Crystal	Space group	Case	Functional	Remark	Result	expt.
Mg₄Se₃Te	Cm, monoclinic	+1% axial strain in the [010] direction	r²SCAN	-	calculated smallest direct gap 2.732 eV	-
TaCu₃S₂Te₂	Cmm2, orthorhombic	-	r²SCAN+SOC	-	calculated smallest direct gap 1.837 eV	-
Ca4AsSe2Cl	I4/mmm	-	GGA-PBEsol	-	calculated smallest direct gap 1.293 eV	-
Cu₂B₂S₃Se	C2, monoclinic	+1% biaxial strain parallel to (001)	HSE06	-	calculated smallest direct gap 2.629 eV	-
RbLiZnO2	P3m1	-	HSE06	-	calculated smallest direct gap 3.381 eV	-
Cs2NaYCl6	Fm-3m	-	LDA	-	calculated smallest direct gap 4.919 eV	-
Mg2Cd3S3Te2	R3m	+0.8% uniaxial strain along [11-20]	GGA-PBEsol	doubtful: the gap is so narrow that the bands may be crossed or inverted	calculated smallest direct gap 0.126 eV	-
Ga₄GeAs₂Se	I4̄2m, tetragonal	-	r²SCAN	-	calculated smallest direct gap 0.900 eV	-
SnGeSSe	R3m, rhombohedral	-	HSE06	-	calculated smallest direct gap 0.579 eV	-
chalcopyrite copper gallium selenide	-	under an applied pressure of 2 GPa	r²SCAN0	-	calculated smallest direct gap 2.354 eV	CuGaSe2 (chalcopyrite, I-42d) at ambient pressure: band gap 1.68 eV
wurtzite magnesium selenide	P6₃mc, hexagonal	(0001) plane strained biaxially by +2%, remaining dimensions unchanged	HSE06	-	calculated smallest direct gap 3.389 eV	unstrained MgSe (zinc blende, F-43m): band gap 4.05 eV (300 K)
quartz-type germanium oxide	-	-1.5% biaxial strain parallel to (0001)	HSE06	-	calculated smallest direct gap 5.587 eV; energy difference ΔE with respect to the unstrained lattice 1.479 meV/atom; mean in-plane normal stress in the tension-positive convention -1.119 GPa	unstrained GeO2 (hexagonal, quartz type, P3121): band gap 6.6 eV
PbNaSeI	R3m, rhombohedral	-	r²SCAN+SOC	-	calculated smallest direct gap 1.911 eV	-
Ge₃Si	P4̄m2, tetragonal	+1.5% axial strain in the [001] direction	GGA-PBEsol	doubtful: the gap is so narrow that the bands may be crossed or inverted	calculated smallest direct gap 0.558 eV	-
GaAlIn₂P₃As	Cm, monoclinic	-0.5% biaxial strain parallel to (010)	DD-r²SCANH	-	calculated smallest direct gap 1.996 eV	-
Ti₃SeS₅	R3, rhombohedral	-	HSE06+D3(BJ)	-	calculated smallest direct gap 0.936 eV	-
YScAl2N4	C2/m	+4.5% biaxial strain in the (001) plane	GGA-PBEsol	-	calculated smallest direct gap 1.361 eV	-
SnCaAu₂Se₂Te₂	C2, monoclinic	-	HSE06	doubtful: the cells may differ in a second way, such as a distortion that only some of them made, so their differences needn't come from the stated change	calculated smallest direct gap 2.292 eV	-
Nb₂HfSrO₈	P3̄m1, trigonal	at the lattice parameters of SrHfV₂O₈	HSE06	-	calculated smallest direct gap 5.912 eV	-
SbNO	P3₂, trigonal	-	RS-DDH	-	calculated smallest direct gap 2.964 eV	-
Cd₂MgAsClI₂	Pm, monoclinic	-	GGA-PBEsol	-	calculated smallest direct gap 0.998 eV	-
Sr2HfSnO6	C2/m	on the lattice of Sr2TiSnO6	HSE06	-	calculated smallest direct gap 6.667 eV	-
Be2Mg2STe3	P-4m2	-	HSE06	-	calculated smallest direct gap 2.694 eV	-
6H-cadmium(II) iodide	P3m1, trigonal	-	HSE06+D3(BJ)	-	calculated smallest direct gap 3.395 eV	CdI2 (P63mc): smallest direct gap 3.8 eV (at an unstated temperature, by optical reflectivity, on a single crystal)